* Ge1 Ni3 Pd1 Si1 [P3m1]: hybrid DFT (HSE06) density of states N(E) averaged over approximately EF ± 0.2 eV 0.362 states/eV per atom
* N2 O1 Ta1 Y1 [Pmc21]: hybrid DFT (HSE06) calculated lowest direct bandgap 3.802 eV [measured: N2 O1 Ta1 Y1 (alloy, Pnma): band gap = 2.1 eV (diffuse reflectance)]
* Ta5Mo4 [I4/mmm], (100) surface, 19.3 Å film: MS0 density of states N(E) averaged over approximately EF ± 0.2 eV 0.762 states/eV per atom
* C1 Hf2 Sb1 [R-3m], Sb-site Si (Si_Sb), sublattice concentration 1/7: optB88-vdW density of states N(E) averaged over approximately EF ± 0.4 eV 0.531 states/eV per atom
* InGa7Se6S2 [P3m1], Zn substituting for In, 1 in 4: r²SCAN+rVV10 (remark: doubtful: the moment doesn't fit the electron count, so bands are partly filled on this k-mesh) calculated largest energy gap near the Fermi level 1.023 eV, calculated energy gap between occupied and unoccupied states 0.000 eV
* pyrite-type SnO2 [Pa-3], Li substituting for Sn, 1 in 16: hybrid DFT (HSE06) calculated largest energy gap near the Fermi level 1.185 eV, calculated energy gap between occupied and unoccupied states 0.451 eV, net magnetic moment of the simulation cell (spin only) 3 μB, maximum local spin moment 0.431 μB [measured: SnO2 (phase not stated): band gap = 3.5 eV (approximate value, undoped n-type)]
* Nb1 S8 Ta2 W1 [P-6m2], neutral Nb-on-Ta antisite defect (Nb_Ta), supercell size: 36 atoms, reference: pure elements: rVV10 defect formation energy -0.05 eV
* AgCu5 [Amm2]: AM05 (remark: doubtful: it includes the strain energy of another functional's geometry) formation energy from the elements 0.09 eV per atom
* Ag2 In1 Tm1 [Fm-3m]: PET-OMat-S (machine-learned potential) volume 20.9 Å3/atom [measured: volume = 20.24 Å³/atom (diffraction)]
* (110) Y1 Zn2 Zr1 surface [P4/mmm], 7.2 Å thick film: r²SCAN+SOC density of states N(E) averaged over approximately EF ± 0.2 eV 1.059 states/eV per atom
* B1 Mg3 N3 [P4/mmm]: optB88-vdW (remark: doubtful: the gap is so narrow that the bands may be inverted) hole effective mass mh* harmonically averaged over directions 0.986 m_e
* Al1 V3 [Pm-3n], Al-site Ru (Ru_Al), sublattice concentration 1/8: r²SCAN+rVV10 density of states N(E) averaged over approximately EF ± 0.4 eV 1.201 states/eV per atom, near-EF spin polarization -6.76 %, net magnetic moment of the simulation cell (spin only) 7.557 μB, maximum local spin moment 0.299 μB